{"compound": "YPaAl2C3", "space_group": "Pmn21", "method": "DFT-r2SCAN", "net spin moment [μ_B/atom]": 0.00}
{"compound": "LiAgS", "space_group": "No. 216", "method": "DFT-HSE06", "average volume per atom [Å³/atom]": 17.9}
{"compound": "bismuth oxyfluoride", "space_group": "No. 198", "observed": "BiOF (E0_1 type, P4/nmm): density = 9.1 g/cm³", "method": "DFT-r2SCAN", "calculated density [g/cc]": 8.09, "energy relative to competing phases [meV per atom]": 87, "atomisation energy per atom [eV atom⁻¹]": 3.86}
{"compound": "rock-salt strontium telluride", "observed": "smallest direct gap = 3.6 eV (optical spectroscopy)", "method": "an optimally tuned hybrid with spin-orbit coupling", "calculated VBM–CBM gap [eV]": 2.84}
{"compound": "LuNi2Ge2", "space_group": "No. 139", "method": "DFT-r2SCAN", "hyperbolic bandwidth [eV]": 0.00, "CIE 1976 a,b chroma": 4, "CIE 1976 lightness (L*)": 69, "CIELAB a*": 4, "b*": -1, "minimum principal-axis plasma energy ħω_p,min [eV]": 4.55}
{"compound": "BiTeO3F", "space_group": "No. 4", "method": "r²SCAN+D4", "energy relative to competing phases [meV per atom]": 30}
{"compound": "Ra2Ge", "space_group": "Fm-3m", "method": "DFT-r2SCAN", "heat of formation [eV atom⁻¹]": -0.45}
{"compound": "SnSO4", "space_group": "P21/m", "method": "TASK", "calculated Eg^dir − Eg (TASK) [eV]": 0.24}